First-principles data

rev-vdW-DF2 run on tetragonal cesium gold chloride (Cs₃AuCl₂) (I4/mmm, tetragonal) finished: V/N = 44.5 A^3/atom
LDA run on tetragonal GaGeNaO₄ (I4̄, tetragonal) (remark: doubtful: it relaxed to a cell whose proportions differ from the given one's by over 8%) finished: V/N = 13.5 A^3/atom
PET-OMat-S (machine-learned potential) run on Mg2ZnN2 (I4/mmm) finished: V/N = 12.2 A^3/atom
HISS run on rhombohedral ordered InP₀.₂Sb₀.₈ (R3m, rhombohedral), +3% biaxial strain in the (0001) plane finished: V/N = 33.9 A^3/atom
optB86b-vdW run on AgAl5 (P-1) finished: V/N = 16.5 A^3/atom
r2SCAN+rVV10+SOC run on tetragonal GeLiNaPbS₄ (I4̄, tetragonal) finished: V/N = 21.7 A^3/atom
Tersoff (force field) run on tetragonal GeSi₂ (I4̄m2, tetragonal), +2.4% uniaxial strain along [001] finished: V/N = 21.0 A^3/atom
PBEsol run on rhombohedral Se₄Sn₇Te₃ (R3m, rhombohedral) finished: V/N = 28.3 A^3/atom
vdW-DF2 run on rhombohedral FeLaO₃ (remark: doubtful) finished: V/N = 12.5 A^3/atom; vs experiment: FeLaO3 (Pnma): volume = 12.11 Å³/atom (diffraction)
HSE12s run on tetragonal intermetallic WRuNi₂ (I4̄m2, tetragonal) finished: V/N = 12.3 A^3/atom
PET-OMAD-S+D3(BJ) (machine-learned potential) run on monoclinic AsBi₂SbSe₂Te₄ (Pm, monoclinic) finished: V/N = 28.0 A^3/atom
r2SCAN+D3(BJ)-ATM run on triclinic O₂S (P1, triclinic) finished: V/N = 18.1 A^3/atom; vs experiment: O2S (Aea2): volume = 18.45 Å³/atom (143 K, diffraction)